Simulation summary

Np2S5 in P4_2/nmc by PET-OMat-S (machine-learned potential) → formation energy -1.13 eV/atom
GaInHf4C2 in R-3m by r²SCAN → density of states within about 0.2 eV of the Fermi level 0.239 states/eV per atom
pyrite iridium disulphide by LDA+SOC → theoretical band gap 0.00 eV; vs lab value: IrS2 (Pnma): optical gap 0.9 eV (298 K)
Al3Mn in P4_2/mnm by GGA-PBEsol → density of states within about 0.4 eV of the Fermi level 0.393 states/eV per atom, spin polarisation near the Fermi level 28.14 %, largest spin moment on one atom 0.959 μB
W2Mo2S7Te in P3m1, -0.8% uniaxial strain along [11-20] by r²SCAN+D3(BJ) → volume 18.6 Å³/atom
B7N5P2 in R3m, +0.75% biaxial strain in the (11-20) plane by SevenNet-0 (machine-learned potential) → energy relative to the unstrained cell 1.404 meV/atom, mean in-plane stress, positive in tension 3.902 GPa
SbB3N4 in Cm by r²SCAN → volume 9.9 Å³/atom
La2Mg2Sb2N in I4/mmm by DFT-LDA → density of states within about 0.2 eV of the Fermi level 0.339 states/eV per atom
Cu5VNb4 in P4/mmm by GAM → volume 14.9 Å³/atom
BaCaPb in Pnma, at 4 GPa by r²SCAN → longest distance from Ba to its first shell of neighbours 4.465 Å, change in volume -10.75 %
Pb2ZnHgTe4 in P2/m, at 1.5 GPa by r²SCAN → theoretical band gap 0.00 eV
HfNiSi3 in P2/m, +0.8% biaxial strain in the (100) plane by HSE → theoretical band gap 0.00 eV
Ag3AsS4 (silver tetrathioarsenate) in Pmn2_1 by TPSS → theoretical smallest direct gap 0.667 eV
Li2SrS2 in I4_1/amd by HSE → theoretical smallest direct gap 4.021 eV
Ge2Si7C in Imm2, +3% shear strain between [010] and [100] by GGA-PBEsol → energy relative to the unstrained cell 2.492 meV/atom, shear stress 1.456 GPa
NdPd2Pb2 in I4/mmm by PBEsol+SOC (remark: not the ground state) → largest spin moment on one atom 3.202 μB
AgPtCuAl5 in P4mm by OFR2 (remark: doubtful: it includes the strain energy of another functional's geometry) → formation energy -0.27 eV/atom
Mo3Nb3SiGe in R3 by HISS → density of states within about 0.2 eV of the Fermi level 0.250 states/eV per atom
HgPbTe2 in C2/m by MACE-MPA-0 (machine-learned potential) → formation energy -0.21 eV/atom
PdCo2Pt5Ni2 in P2/m by GGA-PBEsol (remark: without LO-TO splitting) → highest zone-center phonon frequency 256 cm-1
ε-iron monosilicide, +3% uniaxial strain along [110], other dimensions held by M06-SX → theoretical band gap 2.03 eV; vs lab value: unstrained FeSi (B20 cubic chiral, P213): band gap 0.06 eV (single crystal, electrical resistivity)
Sn8Fe in P-62m by SG4 → volume 24.0 Å³/atom
ZrBa6O8 in Fm-3m by B3PW91 → theoretical smallest direct gap 4.462 eV
Au4Ti in I4/m, +0.5% uniaxial strain along [100] by HSE → theoretical band gap 0.00 eV
YSc2Ga2N5 in R3m by r²SCAN+rVV10 → theoretical band gap 0.85 eV
HfZr4Hg in P4/mmm by PET-OMat-S (machine-learned potential) → volume 22.6 Å³/atom
InPd6Cr in P4/mmm, +1.5% uniaxial strain along [100] by GGA-PBEsol → lattice constant c 7.790 Å, density 11.20 g/cm³, mean distance to the nearest neighbour 2.705 Å, shortest distance from Cr to its first shell of neighbours 2.680 Å, longest distance from Cr to its first shell of neighbours 2.769 Å, mean transverse strain -0.604 %
Ga12Ni3CuNb8 in R-3m by r²SCAN → formation energy -0.45 eV/atom
Sn2NiCu2Ag3 in R3m, at 8 GPa by r²SCAN → theoretical band gap 0.00 eV
Cu2Bi2O7 in C2/m by SevenNet-0 (machine-learned potential) (remark: doubtful: it relaxed to a cell whose proportions differ from the given one's by over 8%) → formation energy -0.55 eV/atom
RhPt5Ru4 in P4/mmm by HSE → volume 14.2 Å³/atom
R-phase bismuth iron oxide by PBEsol+SOC → largest spin moment on one atom 3.645 μB, largest orbital moment on one atom, in size 0.026 μB; vs lab value: ordered moment 3.75 μB (R3c, for Fe)